First-principles data

Calculations on quadruple perovskite CaCu3Ru4O12 with r2SCAN yield a bulk over shear modulus of 2.41, a longitudinal sound speed of 7.40 km/s, a transverse sound speed of 3.83 km/s, a mean sound speed of 4.28 km/s, a Debye temperature of 589 K and a minimum lattice thermal conductivity of 1.8 W/(m K). In experiments on it, the Debye temperature is 451 K (polycrystal, calorimetric, C = γT + βT³ fit above 2 K). Calculations on the Ba-Pd compound Ba3Pd2 in R-3, no. 148 with r2SCAN (remark: metallic, and in good metals electrons carry most of the heat) yield a bulk over shear modulus of 2.01, a longitudinal sound speed of 2.45 km/s, a transverse sound speed of 1.34 km/s, a mean sound speed of 1.49 km/s, a Debye temperature of 135 K and a minimum lattice thermal conductivity of 0.26 W/(m K). With r2SCAN, we obtain for Ti4GaAsN2 in P-6m2, no. 187 (remark: metallic, and in good metals electrons carry most of the heat) a bulk over shear modulus of 1.55, a longitudinal sound speed of 7.42 km/s, a transverse sound speed of 4.37 km/s, a mean sound speed of 4.84 km/s, a Debye temperature of 615 K and a minimum lattice thermal conductivity of 1.6 W/(m K). Calculations on the Er-Au compound Er2Au in Pnma, no. 62 with r2SCAN (remark: metallic, and in good metals electrons carry most of the heat) yield a bulk over shear modulus of 2.66, a longitudinal sound speed of 3.05 km/s, a transverse sound speed of 1.53 km/s, a mean sound speed of 1.71 km/s, a Debye temperature of 174 K and a minimum lattice thermal conductivity of 0.40 W/(m K). Calculations on Ba2Au4SnGe3 in P-4m2 with r2SCAN (remark: metallic, and in good metals electrons carry most of the heat) yield a bulk over shear modulus of 2.63, a longitudinal sound speed of 3.33 km/s, a transverse sound speed of 1.67 km/s, a mean sound speed of 1.88 km/s, a Debye temperature of 195 K and a minimum lattice thermal conductivity of 0.45 W/(m K). With r2SCAN, we obtain for the Ca-Y-Zn-In compound CaYZnIn in P4mm, no. 99 (remark: metallic, and in good metals electrons carry most of the heat) a bulk over shear modulus of 1.57, a longitudinal sound speed of 4.21 km/s, a transverse sound speed of 2.47 km/s, a mean sound speed of 2.74 km/s, a Debye temperature of 277 K and a minimum lattice thermal conductivity of 0.59 W/(m K). Calculations on the In-Sn-Bi compound InSn2Bi in P4/mmm, no. 123 with r2SCAN+rVV10 (remark: metallic, and in good metals electrons carry most of the heat) yield a bulk over shear modulus of 4.80, a longitudinal sound speed of 2.76 km/s, a transverse sound speed of 1.11 km/s, a mean sound speed of 1.26 km/s, a Debye temperature of 124 K and a minimum lattice thermal conductivity of 0.30 W/(m K). Calculations on Eu(SO4)(OH) in P21/c, no. 14 with r2SCAN yield a bulk over shear modulus of 2.41, a longitudinal sound speed of 5.03 km/s, a transverse sound speed of 2.60 km/s, a mean sound speed of 2.91 km/s, a Debye temperature of 387 K and a minimum lattice thermal conductivity of 1.1 W/(m K). Calculations on RbNb(AsO4)2 in C2/m, no. 12 with r2SCAN yield a bulk over shear modulus of 1.63, a longitudinal sound speed of 3.74 km/s, a transverse sound speed of 2.17 km/s, a mean sound speed of 2.41 km/s, a Debye temperature of 280 K and a minimum lattice thermal conductivity of 0.68 W/(m K). Calculations on the Ta-W compound TaW4 in I4/m, no. 87 with r2SCAN (remark: metallic, and in good metals electrons carry most of the heat) yield a bulk over shear modulus of 2.17, a longitudinal sound speed of 5.05 km/s, a transverse sound speed of 2.70 km/s, a mean sound speed of 3.02 km/s, a Debye temperature of 355 K and a minimum lattice thermal conductivity of 0.91 W/(m K). Experiment gives Ta0.20W0.80 (alloy, A2 (bcc), Im-3m) a Debye temperature of 354 K (calorimetric, low-temperature limit). With r2SCAN, we obtain for the Ru-Mn-Al compound Ru2MnAl in P4/mmm, no. 123 (remark: metallic, and in good metals electrons carry most of the heat) a bulk over shear modulus of 1.65, a longitudinal sound speed of 6.63 km/s, a transverse sound speed of 3.84 km/s, a mean sound speed of 4.27 km/s, a Debye temperature of 537 K and a minimum lattice thermal conductivity of 1.4 W/(m K). Calculations on BaSiO3 in C2/c, no. 15 with r2SCAN yield a bulk over shear modulus of 2.04, a longitudinal sound speed of 5.24 km/s, a transverse sound speed of 2.85 km/s, a mean sound speed of 3.18 km/s, a Debye temperature of 367 K and a minimum lattice thermal conductivity of 0.92 W/(m K).